Computed values

At the r2SCAN+rVV10 level, AgMg2AlS4 [I-42m] shows a density of 2.98 g/cm³, an energy above competing phases of 22 meV/atom and a cohesive energy of 4.13 eV/atom.

At the r2SCAN level, NiWO4 [P2/c] shows a largest atomic moment of 1.63 μB, a magnetisation of 0.00 T and a lead of parallel spins over the best other order of -16 meV per magnetic atom. Measurements on it find an ordered moment of 2.25 μB (for Ni, by neutron diffraction, on a single crystal).

At the RPA, on RPBE's structures level, TlPdAs(001) [P4/nmm] (sites: 1) shows an adsorption energy of O in the RPA of 0.94 eV, an adsorption energy of OH in the RPA of 0.75 eV and an adsorption energy of O less that of OH in the RPA of 0.19 eV.

According to r2SCAN, CuPt-ordered In0.5Ga0.5P [R3m] has an electronic permittivity by r2SCAN of 9.63.

According to r2SCAN, MnZr8Hf2Sb5(100) [I422] has a work function of 3.8 eV.

At the r2SCAN+rVV10 level, olivine-type Mg2GeSe4 shows a formation energy of -1.0 eV per atom.

At the RPBE level, ZnNi4Sc(210) [F-43m] (spin-restricted) shows a surface energy of 1.8 J/m².

According to r2SCAN, the (100) surface of Nb6RuZn [P4/mmm] has a surface energy of 2.2 J/m².

At the PBEsol level, the (11-24) surface of TiPtAl [P63/mmc] shows a work function of 4.3 eV.

At the r2SCAN+rVV10 level, SnInTe2(11-26) [R-3m] shows a work function of 4.4 eV.

At the r2SCAN+rVV10 level, Tm2Te5 [Cmcm] shows a shear modulus of 26 GPa and a Young's modulus of 67 GPa.

According to r2SCAN, a neutral vacant Se site in KAsSe2 [Cc] has a change of the net moment by a vacancy of 0.00 μB.

At the r2SCAN+rVV10, for its lowest face level, Ca6Sn2O [Fm-3m] shows a surface energy of 0.83 J/m² and an ionisation energy of the face of 2.14 eV.

According to r2SCAN+rVV10, MgSr2TeO6(31-1) [C2/m] has a surface energy of 1.6 J/m².

At the HSE06 level, AgTaF6 (silver hexafluorotantalate) [Fm-3m] shows a calculated band gap of 5.4 eV.

According to r2SCAN+rVV10, La7Ta3W4O30 [P-1] has a volume of 13 Å³ per atom.

At the the study of adsorption in the RPA (on RPBE's orbitals and structures) level, the (111) surface of L12 TaRh3 [Pm-3m] shows an energy of CO on one atom less that at its best other site, in the RPA of 0.16 eV.

According to r2SCAN+rVV10, Er2SrSe4 [Pnma] (remark: 4f moments left out) has a net magnetic moment of 0.0 μB per atom.

At the r2SCAN level, Cu2KS3(131) [Cmcm] shows a work function of 4.7 eV.

At the r2SCAN level, olivine-type calcium orthogermanate shows a volume of 14 Å³ per atom. In experiments on it, the volume is 14.46 Å³/atom (295 K, diffraction).

At the r2SCAN+rVV10 level, CuAu-ordered Ga2SbAs [P-4m2] shows a volume of 25 Å³ per atom.

According to r2SCAN, sulvanite Cu3NbSe4 [P-43m] has a net magnetic moment of 0.0 μB per atom.

According to r2SCAN, BiCo13La6(001) [I4/mcm] has an adsorption energy of H by r2SCAN of -0.78 eV, an adsorption energy of O by r2SCAN of -2.92 eV and an adsorption energy of H less that of O by r2SCAN of 2.13 eV.

At the r2SCAN+rVV10 level, In5Ge [Cmmm] (remark: with most of the surface rearranged) shows an elongation of the equilibrium shape of 1.06, a flatness of the equilibrium shape of 1.049, a mean surface energy of the equilibrium shape of 0.46 J/m² and a formation energy of a 5 nm particle of 0.190 eV per atom.

According to r2SCAN+U, pyrophanite (manganese titanate) [R-3] has a volume of 11 Å³ per atom. Measurements on MnTiO3 (R-3) find a volume of 10.89 Å³/atom (diffraction).

According to r2SCAN+rVV10, SnAuAgTe3 [P2_1/m] has a bulk modulus of 41 GPa.

At the r2SCAN+rVV10, without spin-orbit coupling, averaged at 300 K, over all directions level, GaSr2SbO6 [C2/m] shows a mean hole mass of 1.59 mₑ.

At the r2SCAN level, Sc2AsSe(10-10) [P6_3/mmc] shows a surface energy of 0.9 J/m².

According to QSGW, CaMg2N2 (calcium magnesium nitride) [P-3m1] has a calculated band gap of 4.5 eV. When it is measured, the band gap is 3.25 eV (powder, optical reflectance).

According to r2SCAN, Ni8Si [I4/mmm] has a formation energy of -0.2 eV per atom.

According to r2SCAN, Ca7Sb3O2 [I4/mmm] has a calculated band gap of 0.0 eV.

At the r2SCAN+rVV10 level, SiAs4S8 [F-43m] shows a formation energy of -0.2 eV per atom.